DFT results

Task: estimate the SevenNet-0 (machine-learned potential) result for HfTiSi2 (space group Pmn21) (-1% uniaxial strain along [100]).
Answer: energy relative to the unstrained cell 0.622 meV/atom and uniaxial stress, positive in tension -1.204 GPa

Task: estimate the LDA result for BiTaO$_4$ (bismuth orthotantalate) (space group I4$_1$/amd) (remark: doubtful: it includes the strain energy of another functional's geometry).
Answer: energy relative to the Cmmm structure 38.24 meV/atom

Task: estimate the r2SCAN result for 3C-barium ruthenium trioxide (remark: doubtful).
Answer: volume 13.0 Å³ per atom
When BaRuO3 (R-3m) is measured, the volume is 13.78 Å³/atom (diffraction).

Q: What does rev-vdW-DF2 give for NiGa$_2$S$_4$ (nickel thiogallate) (space group C2/m)?
A: The magnetic moment is 0.00 μB per atom.

Task: estimate the PET-OMAD-S (machine-learned potential) result for Sn$_3$SeTe$_2$ (space group P$\bar{3}$m1) (-1.2% biaxial strain in the (0001) plane).
Answer: energy relative to the unstrained cell 1.265 meV/atom and mean in-plane stress, positive in tension -0.584 GPa

Task: estimate the PBEsol result for K$_3$Br$_2$I (space group P$\bar{6}$m2) (on the lattice of Tl3Br2I).
Answer: calculated band gap 3.47 eV

Q: What does PBE give for cubic pyrochlore lead pyrotantalate (at 6 GPa)?
A: The electron effective mass is 0.99 electron masses.

Q: What does PET-OMat-S (machine-learned potential) give for intermetallic W$_7$Nb (space group P$\bar{4}$m2)?
A: The volume is 16.7 Å³ per atom.

Task: estimate the PBEsol result for HfNbMo$_2$C$_2$ (hafnium niobium molybdenum carbide) (space group P3m1).
Answer: density 10.07 g/cm³, mean distance to the nearest neighbour 2.146 Å, lattice constant a 3.095 Å, lattice constant c 9.688 Å and mean distance from the Hf site to its 3 nearest neighbours 2.229 Å

Task: estimate the vdW-DF2 result for KTiOSe (space group Pmm2) (on the lattice of RbTiOSe).
Answer: density of states within about 0.2 eV of the Fermi level 0.409 states/eV per atom, mean Fermi velocity 1.575 10⁵ m/s, spin polarisation near the Fermi level 91.62 % and largest spin moment on one atom 0.943 μB

Task: estimate the MACE-MPA-0 (machine-learned potential) result for HfWC$_2$ (hafnium tungsten carbide) (space group P4/mmm).
Answer: elastic constant C44 163.7 GPa, Poisson's ratio (Hill average) 0.258, longitudinal speed of sound in a polycrystal 6.525 km/s, transverse speed of sound in a polycrystal 3.725 km/s and elastic Debye temperature 548.5 K

Q: What does GFN1-xTB (tight binding) give for rutile titanium(IV) oxide (-1% uniaxial strain along [001])?
A: The volume is 9.2 Å³ per atom.
Measurements on unstrained TiO2 (P42/mnm) find a volume of 10.41 Å³/atom (diffraction).

Task: estimate the rSCAN result for ScInAl$_2$N$_4$ (scandium indium aluminum nitride) (space group P3m1) (-0.75% biaxial strain in the (11-20) plane).
Answer: hole mass (harmonic mean over directions) 0.781 m_e, energy relative to the unstrained cell 1.445 meV/atom and mean in-plane stress, positive in tension -2.327 GPa

Q: What does PBEsol give for K$_3$Cl$_2$Br (space group I4/mmm)?
A: The lattice constant a is 4.500 Å, the lattice constant c is 19.04 Å, the density is 2.309 g/cm³, the mean distance to the nearest neighbour is 3.130 Å, the shortest distance from Cl to its first shell of neighbours is 3.104 Å and the longest distance from Cl to its first shell of neighbours is 3.182 Å.

Q: What does LDA give for GeF$_2$ (germanium(II) fluoride) (space group P4$_2$/mnm)?
A: The calculated smallest direct gap is 2.943 eV.

Task: estimate the LDA result for FeZnAsCl (space group Cm) (+2.4% biaxial strain in the (001) plane).
Answer: largest spin moment on one atom 3.211 μB